Computed values

## CsNaH2 (R-3m)
HSE06@PBE results
calculated smallest direct gap: 3.429 eV

## InGa2Sb3 (indium gallium antimonide) (No. 156)
PET-OMAD-S (machine-learned potential) results
formation energy: -0.1 eV per atom

## wurtzite AlAs (No. 186)
revPBE results
remark: without LO-TO splitting
highest zone-center phonon: 348 cm⁻¹
measured: AlAs (zinc blende, F-43m): highest zone-centre phonon 363 cm⁻¹ (Raman)

## Y2CaSe4 (yttrium calcium selenide) (No. 227)
r²SCAN results
remark: without LO-TO splitting
highest zone-center phonon: 223 cm⁻¹

## TiSi2O6 (C2), +2% uniaxial strain along [010]
GW (G₀W₀@PBE) results
calculated smallest direct gap: 7.368 eV

## PbZrO3 (lead zirconium oxide) (No. 38), -0.8% biaxial strain parallel to (001)
LAK results
electron effective mass: 0.37 electron masses

## PdAuSn4Sb4 (palladium gold tin antimonide) (No. 21)
GGA-PBEsol results
lattice constant a: 6.433 Å
lattice constant b: 11.79 Å
lattice constant c: 6.518 Å
density: 8.502 g/cm³
mean distance to the nearest neighbour: 2.819 Å

## VHf6SiC4 (No. 187)
rSCAN results
magnetic moment: 0.1 μB per atom